InTi2N(11-20) slab (#160), t_film = 9.1 Å
functional: vdW-DF3-opt1
vacuum work function: 3.69 eV

AlInIr6 (#123), Vac_In^{×}, 32-atom simulation cell, with respect to the elemental phases
functional: r²SCAN
energy of formation: 2.16 eV

WNb4C2N3 (#156), F_C (site 1 of 2), site fraction 1/8
functional: PBEsol
density of states N(E) averaged over approximately E_F ± 0.4 eV: 0.269 states/eV per atom

Au4Ti3 (#139), Vac_Au^{×} (14-fold site), supercell size: 35 atoms, chemical potential limit: Au-rich
functional: r²SCAN
energy of formation: 1.88 eV

Pb2SrTe3(11-20) slab (#164), t_film = 11.5 Å
functional: LAK
conduction band minimum below the vacuum level: 3.36 eV

PtPdNa2K2As4 (#12)
functional: HSE06
cell volume per atom: 25.0 A^3/atom

Sr2Pt3Sn (R-3m), K substituting for Sr, 1 in 8
functional: vdW-DF-C09
density of states N(E) averaged over approximately E_F ± 0.4 eV: 0.433 states/eV per atom

Mo4W8V (#166)
functional: PBEsol
bulk modulus: 302 GPa

InTeS (P21/c), (110) surface, 8.4 Å film
functional: MS-B86bl
vacuum work function: 4.94 eV

AlB2-type YSi2, Gd_Y, site fraction 1/8
functional: PBEsol
lattice parameter a: 4.072 Å
c-axis lattice parameter: 3.893 Å
average distance from the dopant site to its 12 nearest neighbors: 3.055 Å
relative variation of the volume per atom: 0.061 %

NiZrGe (#129)
functional: PBEsol
cell volume per atom: 15.4 A^3/atom

RuNaRb2F6 (#225), Cu_i^{×}, simulation box of 30 atoms
functional: r²SCAN
remark: doubtful: the cell isn't fully relaxed
density of states N(E) averaged over approximately E_F ± 0.4 eV: 0.181 states/eV per atom
spin polarization near the Fermi level: -87.37 %
M_tot per cell: 2 μ_B
max. atomic spin moment m_s: 0.585 μ_B

HgCs2ClBr3 (#71), Hg_i^{×}, 35-atom simulation cell, with respect to the elemental phases
functional: r²SCAN
energy of formation: 0.59 eV

zinc-blende HgSe (F-43m), B substituting for Hg, 12.5% B
functional: HSE06
computed gap between the highest occupied and lowest unoccupied levels: 0.000 eV

AlPt3 (#140), Li_Al, site fraction 1/8
functional: OFR2
remark: doubtful: the cell's symmetry or starting geometry may have kept it from a lower structure
density of states N(E) averaged over approximately E_F ± 0.4 eV: 0.630 states/eV per atom

Ir5Ru9 (#156), Co_Ru (site 4 of 9), 11.1% Co doping
functional: PBEsol+DMFT
largest lasting magnetic moment of any d shell in the paramagnetic regime: 0.725 μ_B
max. d-shell μ_inst: 1.666 μ_B

ZrSe2 (P63mc), sheet, 4 layers
functional: HSE06+D3
computed bandgap: 1.06 eV
measured: ZrSe2 (P-3m1): band gap = 1.1 eV (film, doped, 1 layer, 300 K, ARPES)

IrRhB2O6 (#148), Pt_Ir, site fraction 1/4
functional: r²SCAN
lattice parameter a: 4.676 Å
c-axis lattice parameter: 14.58 Å
average distance from the dopant site to its 6 nearest neighbors: 2.086 Å
relative variation of the volume per atom: 0.942 %

AgBO2(110) slab (#122), t_film = 11.5 Å
functional: GW (G0W0@r2SCAN)
computed bandgap: 3.64 eV

W3Ta3B4 (#5), Vac_B^{×} (site 2 of 3), 30-atom simulation cell, with respect to the elemental phases
functional: PBEsol
energy of formation: 2.22 eV

V2Co3NiSi6 (R3m), neutral V-on-Si antisite (site 6 of 6), 36-atom cell, from the pure elements
functional: BEEF-vdW
remark: doubtful: it includes the strain energy of another functional's geometry
energy of formation: 1.92 eV

VLiF6(100) slab (#12), t_film = 11.3 Å
functional: HISS
conduction band minimum below the vacuum level: 6.84 eV

B11 TiAg (P4/nmm), Ni substituting for Ag, 6.25% Ni
functional: AM05
density of states N(E) averaged over approximately E_F ± 0.4 eV: 0.582 states/eV per atom

PtRh9Ir2 (#123), Au_Pt, site fraction 1/4
functional: r²SCAN
density of states N(E) averaged over approximately E_F ± 0.4 eV: 1.263 states/eV per atom